DFT results

We ran DFT-r2SCAN on triclinic Cu2ZnSnS2Se2 in P1 (50% unlike-species pairs, P1 ordering) and found that its V/N is 21.4 A^3/atom. When trigonal Mg3Cd3Se5Te in P3m1 is calculated with HLE16, the hole effective mass mh* harmonically averaged over directions is 0.536 mₑ. When orthorhombic zirconium trisulphide in Cmcm (uniaxially strained by +1.5% along [001]) is calculated with GFN1-xTB (tight binding) (remark: doubtful: it relaxed to a cell whose proportions differ from the given one's by over 8%), the hole effective mass mh* harmonically averaged over directions is 2.005 mₑ, the total energy per atom referenced to zero strain is 1.194 meV per atom and the σ_uniaxial (tensile > 0) is 1.325 GPa. As measured, unstrained ZrS3 (P21/m) has a hole mass of 0.87 m_e (along b, nano-ARPES). We ran DFT-r2SCAN on trigonal Zr6N in P-31m (uniaxially strained by -1% along [11-20]) and found that its V/N is 20.6 A^3/atom. We ran DFT-HSE06 on orthorhombic Re5Fe in Cmmm (keeping the Mn5Fe lattice) and found that its DOS within ~0.2 eV of EF is 0.648 states/eV per atom. We ran DFT-PBEsol on trigonal Hg3Be5S7Se in P3m1 (biaxial ε∥ = +2.4%, (10-10) plane) and found that its V/N is 18.8 A^3/atom. When CoAu6Al in P4/mmm is calculated with PBEsol+DMFT (remark: not the ground state), the maximum long-time d-shell magnetic moment in the paramagnetic phase is 1.853 μB and the highest instantaneous on-site magnetic moment of the d electrons is 1.943 μB. When hexagonal CrAl2 in P6/mmm is calculated with OFR2, the V/N is 13.4 A^3/atom. We ran rVV10 on rhombohedral erbium oxide fluoride and found that its net magnetization is 1.00 μB per atom. When Ba3ScAlO6 in Cmmm is calculated with SevenNet-l3i5 (machine-learned potential), the transverse sound velocity vt of the polycrystalline aggregate is 2.994 km/s and the elastic Debye temperature θD is 392.6 K. We ran DFT-HSE06 on monoclinic Ge2Te5 in C2/m and found that its theoretical Eg^dir is 0.330 eV. When rhombohedral NaLi2CrF6 in R-3 is calculated with DFT-PBEsol, the V/N is 11.1 A^3/atom. We ran r²SCAN+rVV10 on orthorhombic HfTiMo2Si4 in Pmm2 (pressure: 4.5 GPa) and found that its DOS within ~0.2 eV of EF is 0.405 states/eV per atom. We ran AM05 on tetragonal CdIrLi2 in I4/mmm and found that its V/N is 14.5 A^3/atom. We ran DFT-HSE06 on tetragonal Rb2ZnH4 in I4/mmm and found that its theoretical Eg^dir is 3.271 eV. We ran DFT-PBEsol on MgCd4Zn3Se8 in P3m1 and found that its V/N is 25.7 A^3/atom. When tetragonal MnRh3Al2 in P4/mmm is calculated with DFT-PBEsol (remark: not the ground state), the net magnetization is 0.74 μB per atom. We ran DFT-PBEsol on trigonal Ga6N2P3As in P3m1 and found that its ΔEf is -0.21 eV atom⁻¹. We ran DFT-r2SCAN on orthorhombic Hg2Cd3Se4Te in Imm2 and found that its V/N is 30.4 A^3/atom. When tetragonal Fe2CdSi in P4/mmm is calculated with DFT-PBEsol, the longitudinal wave speed cL in a polycrystal is 5.626 km/s, the transverse sound velocity vt of the polycrystalline aggregate is 3.103 km/s and the elastic Debye temperature θD is 442.6 K. When monoclinic SrTi3O7 in P21/m (uniaxially strained by +1% along [100]) is calculated with DFT-PBEsol, the electron effective mass is 1.55 mₑ. We ran DFT-r2SCAN on TiCu5 in F-43m and found that its lattice parameter a is 6.693 angstrom, its density ρ is 8.099 g cm⁻³, its mean nearest-neighbor separation is 2.498 angstrom, its shortest Ti nearest-neighbour distance is 2.776 angstrom and its maximum first-shell Ti–neighbour separation r_max is 2.898 angstrom. When tetragonal BaAgPO4 in P-42c is calculated with DFT-PBEsol, the theoretical Eg is 2.26 eV. We ran GLLB-SC on tetragonal magnesium boronitride in P4/mmm (biaxial ε∥ = +0.75%, (100) plane) and found that its theoretical Eg^dir is 2.018 eV. When niobium trisulphide-I (sheared by +1.5% between the [100] and [010] axes) is calculated with r²SCAN+D3(BJ), the total energy per atom referenced to zero strain is 0.472 meV per atom and the shear component of the stress tensor is 0.530 GPa. We ran SevenNet-l3i5 (machine-learned potential) on rhombohedral YAlCO in R-3m (uniaxially strained by -0.8% along [11-20]) and found that its V/N is 13.5 A^3/atom. When rhombohedral Mg2HfSbO6 in R3 is calculated with DFT-r2SCAN (remark: doubtful: the average over energy may be far from the value at the Fermi level itself, and can even change the other way), the DOS within ~0.2 eV of EF is 0.427 states/eV per atom. When Rb4Te3Se in Pm (+1.5% biaxial strain in the (001) plane) is calculated with DFT-HSE06, the electron effective mass is 0.73 mₑ. When monoclinic RbNaZn3O4 in Cm is calculated with DFT-r2SCAN, the theoretical Eg^dir is 1.766 eV. When W4Te7S in Pm (-0.75% biaxial strain in the (001) plane) is calculated with HSE06+D3(BJ), the theoretical Eg is 0.00 eV. When triclinic C4H5BrClN3 in P-1 is calculated with rev-vdW-DF2, the ΔEf is -0.19 eV atom⁻¹. We ran PBEsol+D3(BJ) on beta-trisilicon tetranitride in P63/m and found that its mean clamped-ion dielectric constant is 4.311, its polarization-averaged long-wavelength refractive index is 2.076 and its ne − no is 0.019. When it is measured, the electronic permittivity is 4 and the refractive index is 2.05 (β, at 589 nm, in the basal plane).